Computed values

Q: What does r²SCAN+SOC give for La2SbTe in Cmme?
A: The heat of formation is -1.73 eV per atom.

Task: estimate the PBEsol result for delafossite CuInO2 in R-3m.
Answer: lowest q = 0 optical phonon frequency ν_opt (minus sign if imaginary) 123.5 cm-1

Task: estimate the PBEsol result for PtAgB in P-3m1, trigonal ([11-20] axis strained uniaxially by -3%) (remark: doubtful: the cells may differ in a second way, such as a distortion that only some of them made, so their differences needn't come from the stated change).
Answer: N(E) within ~0.4 eV of EF 0.366 states/eV per atom

Q: What does r2SCAN give for NiZn2O4 in Imma (-2.25% biaxial strain in the (010) plane, other dimensions held) (remark: doubtful: the average over energy may be far from the value at the Fermi level itself, and can even change the other way)?
A: The N(E) within ~0.4 eV of EF is 0.341 states/eV per atom.

Task: estimate the HSE06 result for TaO in I-4m2 (on the lattice of VO).
Answer: calculated band gap Eg 0.00 eV

Task: estimate the vdW-DF3-opt2 result for In3Pt2 in P-3m1, trigonal ([0001] axis strained uniaxially by -1.5%).
Answer: N(E) within ~0.2 eV of EF 0.261 states/eV per atom

Q: What does r²SCAN+D3(BJ) give for C10H2I2O2S2 in P21/c, monoclinic (at p = 6 GPa)?
A: The longest O–neighbour distance in the first coordination sphere is 1.229 Å and the relative volume variation is -21.07 %.

Task: estimate the PBEsol result for V3TaGe8 in Immm, orthorhombic.
Answer: N(E) within ~0.4 eV of EF 0.430 states/eV per atom

Q: What does HSE06 give for SrRaSTe in R3m, rhombohedral?
A: The calculated band gap Eg is 2.50 eV.

Task: estimate the vdW-DF-C09 result for Fe2TaS4 in Cm, monoclinic (same cell size and shape as VFe2S4).
Answer: calculated band gap Eg 0.00 eV

Q: What does r2SCAN give for PbSn2HgS4 in P2/m?
A: The heat of formation is -0.37 eV per atom.

Q: What does r²SCAN+D4 give for C14H10P4 in P-1, triclinic?
A: The average electron effective mass is 1.09 mₑ.

Q: What does rVV10 give for XeF2 in I4/mmm, tetragonal?
A: The heat of formation is -0.69 eV per atom.
In experiments on XeF2 (I4/mmm), the formation enthalpy is -162.8 kJ/mol (solid, 298.15 K).

Q: What does r2SCAN give for PdMn3Ti4 in P4/mmm, tetragonal (remark: doubtful)?
A: The heat of formation is -0.25 eV per atom.

Task: estimate the PBEsol result for CoNi4La2Si3 in P-4m2, tetragonal.
Answer: heat of formation -0.64 eV per atom

Q: What does optPBE-vdW give for InHfTi2N4 in P2/m (remark: doubtful: it includes the strain energy of another functional's geometry)?
A: The heat of formation is -1.15 eV per atom.

Q: What does HSE06 give for Hf5MoNi4 in P4/mmm (on the lattice of Hf5MoRu4)?
A: The N(E) within ~0.2 eV of EF is 0.668 states/eV per atom.

Q: What does PBEsol give for Ga4AlBAs4Sb2 in Cm?
A: The mean atomic volume is 22.7 Å3/atom.

Q: What does PET-OMat-S (machine-learned potential) give for B2 FeAl?
A: The mean atomic volume is 11.9 Å3/atom.
In the lab, it shows a volume of 12.32 Å³/atom (diffraction).

Q: What does HSE06 give for Al3Rh4W in I4/mmm, tetragonal?
A: The N(E) within ~0.2 eV of EF is 0.546 states/eV per atom.

Task: estimate the MACE-MPA-0 (machine-learned potential) result for SnCd3S2Se2 in Pmm2, orthorhombic.
Answer: mean atomic volume 23.3 Å3/atom

Task: estimate the PBEsol result for Mg4Ge3Se5Te2 in R3m, rhombohedral.
Answer: hole eff. mass (directional harmonic avg.) 0.951 mₑ

Q: What does BEEF-vdW give for InCdSbS in R3m, rhombohedral (remark: without LO-TO splitting)?
A: The top zone-centre optical mode is 247 cm-1.

Task: estimate the DD-RSH-CAM result for Na2H4InO4Br in P4/nmm.
Answer: calculated band gap Eg 6.96 eV

Q: What does PBEsol give for TaBiSr2O6 in C2/m, monoclinic?
A: The ρ is 7.488 g/cm^3, the average nearest-neighbor distance is 2.126 Å, the unit-cell edge length a is 10.10 Å, the cell parameter along the b axis is 5.903 Å, the unit-cell parameter c is 5.957 Å and the interaxial angle β in the conventional cell is 124.4 degrees.

Task: estimate the r2SCAN result for Ti5Co4Nb in P4/mmm, tetragonal.
Answer: N(E) within ~0.2 eV of EF 0.677 states/eV per atom, spin polarization ratio near the Fermi energy 33.46 % and highest spin magnetic moment among all atomic sites 1.370 μ_B

Task: estimate the rVV10 result for C8H6S2 in P21/c, monoclinic ([001] axis strained uniaxially by +0.75%).
Answer: calculated band gap Eg 2.38 eV

Q: What does r2SCAN give for NiPt2Fe in Pmmm, orthorhombic?
A: The mean atomic volume is 13.5 Å3/atom.

Task: estimate the PBEsol result for Ag3Ni5 in Fmmm, orthorhombic ([100] axis strained uniaxially by -1.2%).
Answer: mean atomic volume 12.7 Å3/atom

Task: estimate the HSE06 result for PdUSb2 in P4/nmm, tetragonal ((001) plane strained biaxially by +3%, remaining dimensions unchanged).
Answer: magnetization M 0.00 μB per atom

Q: What does r2SCAN give for NiMg3O4 in Cmmm, orthorhombic?
A: The hole eff. mass (directional harmonic avg.) is 2.417 mₑ, the polycrystalline shear modulus in the Voigt-Reuss-Hill approximation is 127.7 GPa, the Young's modulus E in the Hill approximation is 309.3 GPa, the highest spin magnetic moment among all atomic sites is 1.673 μ_B, the Hill-averaged Poisson ratio is 0.211 and the polycrystalline longitudinal sound velocity is 8.895 km/s.

Q: What does PBEsol give for TiCaF6 in Fm-3m, cubic (+2% equibiaxial strain in (001))?
A: The calculated lowest direct band-gap energy E_dir is 4.751 eV.